DFT results

Fe₂CoNi [P6̄m2] by PET-OMat-S (machine-learned potential) -> mean atomic volume 10.2 A^3/atom
Cu₆SnGa [Pmm2] by SevenNet-l3i5 (machine-learned potential) -> mean atomic volume 13.5 A^3/atom
PbH₂ [Pnma] by DFT (r2SCAN) -> mean atomic volume 16.8 A^3/atom
Sr₃CrN₃ [P6₃/m], at 5 GPa by DFT (PBE) -> mean atomic volume 18.3 A^3/atom
B20 RuGe [P2₁3] by DFT (PBE) -> mean atomic volume 14.6 A^3/atom
B1 AgCl, -1% biaxial strain in the (111) plane by GFN1-xTB (tight binding) -> mean atomic volume 21.7 A^3/atom [experiment: unstrained AgCl (Fm-3m): volume 21.33 Å³/atom (diffraction)]
SnGeSe2 [R-3m] by MACE-MPA-0 (machine-learned potential) -> mean atomic volume 25.0 A^3/atom
HfSiO₄ [F4̄3m] by DFT (PBEsol) -> mean atomic volume 23.4 A^3/atom [experiment: HfSiO4 (I41/amd): volume 10.73 Å³/atom (diffraction)]
InBP₂ [P4̄m2] by PW91 -> mean atomic volume 18.5 A^3/atom
LiOsCa₂O₆ [Fm3̄m] by MACE-MPA-0 (machine-learned potential) -> mean atomic volume 11.6 A^3/atom
Li₄AgInSn₂ [R3̄m] by DFT (PBEsol) -> mean atomic volume 17.7 A^3/atom
Cu2O [Pn-3m], at 3 GPa by PET-OMAD-S (machine-learned potential) -> mean atomic volume 12.3 A^3/atom [experiment: Cu2O (Pn-3m) at ambient pressure: volume 12.97 Å³/atom (diffraction)]
Ag5SnPbO6 [P312], -0.75% uniaxial strain along [11-20] by MACE-MPA-0 (machine-learned potential) -> mean atomic volume 15.2 A^3/atom
ordered Hf₀.₅Ti₀.₅Se₂ [P4̄m2], at 6 GPa by DFT (PBE) -> mean atomic volume 21.3 A^3/atom
anatase TiO2 [I41/amd], at 6 GPa by GFN1-xTB (tight binding) -> mean atomic volume 9.7 A^3/atom [experiment: TiO2 (I41/amd) at ambient pressure: volume 12.01 Å³/atom (diffraction)]
ordered AlSe₀.₅S₀.₅ [P3m1], +1.6% biaxial strain in the (0001) plane by DFT (LDA) -> mean atomic volume 22.7 A^3/atom
V₆PtPd [P4/mmm], +1% biaxial strain in the (001) plane by DFT (PBE) -> mean atomic volume 14.0 A^3/atom
InB3N4 [Pmm2] by PBE+D3(BJ) -> mean atomic volume 11.2 A^3/atom
Rb₂CdSeSO₆ [R3m] by MACE-MPA-0+D3(BJ) (machine-learned potential) -> mean atomic volume 17.0 A^3/atom
GaZnInO₄ [R3m] by DFT (r2SCAN) -> mean atomic volume 11.6 A^3/atom
MgGaAlSe₄ [I4̄], at 4 GPa by DFT (PBEsol) -> mean atomic volume 22.8 A^3/atom
Y₂CdP₂Br₂ [R3m], +0.75% biaxial strain in the (0001) plane by PET-MAD-S 1.6 (machine-learned potential) -> mean atomic volume 29.6 A^3/atom
ordered PbS₀.₅Se₀.₅ [P4/mmm] by DFT (LDA) -> mean atomic volume 26.4 A^3/atom
Ga₂AlSb₃ [I4̄m2] by optB88-vdW -> mean atomic volume 30.6 A^3/atom
RbTiOSe [Pmm2] by DFT (PBEsol) -> mean atomic volume 24.7 A^3/atom
ordered Sn₀.₃₇₅Si₀.₆₂₅ [P4̄3m], -2.4% uniaxial strain along [111] by DFT (PBEsol) -> mean atomic volume 24.7 A^3/atom
PtNiGe [Pm], -2% uniaxial strain along [001] by SevenNet-0 (machine-learned potential) -> mean atomic volume 14.3 A^3/atom
hcp Nb by revPBE -> mean atomic volume 18.8 A^3/atom [experiment: Nb (Im-3m): volume 17.98 Å³/atom (diffraction)]
ScAlN2 [C2/m], -2% uniaxial strain along [001] by DFT (PBEsol) -> mean atomic volume 9.7 A^3/atom
Na₂Y₂V₃O₁₀ [I4/mmm] by PBE+U -> mean atomic volume 12.0 A^3/atom
HgPbSe₂ [P3m1] by MACE-MPA-0 (machine-learned potential) -> mean atomic volume 36.1 A^3/atom
Al₂TaNbO₈ [Cm] by WC -> mean atomic volume 11.9 A^3/atom